First-principles data

stannite Cu2HgSnS4
functional: AM05
calculated band gap Eg: 0.0 eV
measured: band gap 0.83 eV (powder, UV/Vis/NIR diffuse reflectance)

Hf2TiO6(001) surface (space group P42/mnm), 4.7 Å film
functional: GW (G0W0@r2SCAN)
calculated band gap Eg: 3.9 eV

LaNi2BiSb (space group P4/nmm), (100) surface, 9.1 Å film
functional: MS-PBEl
calculated band gap Eg: 0.0 eV

Ga2AlN3(110) surface (space group C2221), 12.7 Å film
functional: HSE06
calculated band gap Eg: 0.9 eV
measured: Ga2AlN3 (alloy, P63mc): band gap 4.09 eV (film, photoluminescence peak)

Ag2GeS3 (space group Cmc21)
functional: HSE06
calculated band gap Eg: 1.8 eV
measured: band gap 1.98 eV (optical absorption edge)

Sc3SeS2 (space group Immm)
functional: HSE06
calculated band gap Eg: 0.0 eV

Hf4CN3(11-20) surface (space group P-3m1), 7.9 Å film
functional: HSE06
calculated band gap Eg: 0.0 eV

MgLaSn(100) surface (space group P4/nmm), 4.6 Å film
functional: HSE06
calculated band gap Eg: 0.0 eV